{"formula": "PdB2O4", "sg": "I-42d", "xc": "r²SCAN0", "calculated VBM–CBM gap [eV]": 4.12}
{"formula": "C40 titanium disilicide", "sg": "P6222", "lab value": "TiSi2 (Fddd): bulk modulus 148.9 GPa (single crystal, Hill average of Nakamura's measured elastic constants)", "xc": "DFT (r2SCAN)", "B0 [GPa]": 151}
{"formula": "BaMg2Cu", "sg": "Cmcm", "case": "(021) surface", "xc": "DFT (r2SCAN)", "surface energy per unit area [J/m2]": 0.66}
{"formula": "Sc2SeS2", "sg": "Immm", "xc": "r²SCAN+rVV10", "lattice thermal conductivity along the a axis at 300 K from the Boltzmann transport equation with r2SCAN [W/m·K]": 13.39, "κ_lat,b (300 K, BTE, r2SCAN) [W/m·K]": 10.35, "phonon thermal conductivity along the c axis at 300 K from r2SCAN Boltzmann transport calculations [W/m·K]": 7.62, "thermal-conductivity-weighted median phonon mean free path at 300 K from r2SCAN BTE calculations [nm]": 35.8, "average LTC at 300 K excluding isotope scattering, from r2SCAN Boltzmann transport calculations [W/m·K]": 10.61, "4ph scattering rate Γ_4ph normalised by the total rate for heat-carrying modes at 300 K (BTE with r2SCAN force constants) [%]": 14.5}
{"formula": "TaVP", "sg": "Pnma", "xc": "DFT (r2SCAN)", "calculated VBM–CBM gap [eV]": 0.00}
{"formula": "cadmium thiogermanate", "sg": "Cc", "xc": "derived from AMSET without the carriers' screening of phonons (r²SCAN's bands fitted to HSE06's, with spin-orbit coupling), and from the phonons' Boltzmann equation (r²SCAN)", "peak n-type ZT at 300 K with the calculated lattice thermal conductivity": 0.0393}
{"formula": "Cu2BeSnS4", "sg": "I-4", "xc": "DFT (r2SCAN)", "calculated VBM–CBM gap [eV]": 0.90}
{"formula": "CuMg2InSe4", "sg": "I-42m", "xc": "r²SCAN+rVV10", "calculated density [g/cm³]": 4.49, "ΔE vs. competing phases [meV per atom]": 28, "cohesive energy Ec [eV atom⁻¹]": 3.62}
{"formula": "Bi6ZrO12", "sg": "R-3", "xc": "r²SCAN+rVV10", "volume [Å³ per atom]": 15.1}
{"formula": "(11-20) trimanganese tellurate surface", "sg": "R-3", "xc": "DFT (r2SCAN)", "surface energy per unit area [J/m2]": 0.78}
{"formula": "(10-12) BiCrTeO6 surface", "sg": "P-31c", "xc": "DFT (r2SCAN)", "surface energy per unit area [J/m2]": 0.94}
{"formula": "Sr2FeAl3O8", "sg": "P21", "xc": "DFT (r2SCAN)", "volume [Å³ per atom]": 14.0}
{"formula": "lithium metathiogermanate", "sg": "Cmc21", "case": "temperature: 300, mass of: Ge, mass: 28.1", "xc": "Boltzmann equation in r²SCAN, with Ge's mass set to 28.1", "κl,avg (300 K, BTE, r2SCAN, mass of one element modified) [W/m·K]": 6.74, "lattice thermal conductivity along the most conductive direction at 300 K (BTE, r2SCAN, atomic mass of one element changed) [W/m·K]": 7.92, "minimum over directions of the lattice thermal conductivity κl at 300 K from r2SCAN Boltzmann transport with mass substitution on one element [W/m·K]": 5.78, "κL,max/κL,min at 300 K (r²SCAN, BTE, mass of one element modified)": 1.37, "isotopically pure average lattice thermal conductivity at 300 K (r2SCAN, BTE, one element's mass changed) [W/m·K]": 6.83, "mean relative phonon linewidth at 300 K (BTE, r2SCAN, one element's mass changed) [%]": 1.50}
{"formula": "LiBeP", "sg": "P4/nmm", "case": "start: r²SCAN, carriers: holes", "xc": "G0W0@r²SCAN, with spin-orbit coupling where it matters, at 300 K", "G0W0 hole density-of-states effective mass [mₑ]": 1.65}
{"formula": "Cd3BeS4", "sg": "Pmn21", "xc": "DFT (r2SCAN)", "volume [Å³ per atom]": 22.1}
{"formula": "Cr2VO6", "sg": "P42/mnm", "xc": "DFT (r2SCAN)", "visible light transmittance of a film 10 nm thick [%]": 72, "−ε′/ε″ (633 nm)": 0.00, "power reflection coefficient at 633 nm [%]": 22, "ΔR between polarizations at 633 nm [points]": 1, "CIELAB a* − b*": 20.7}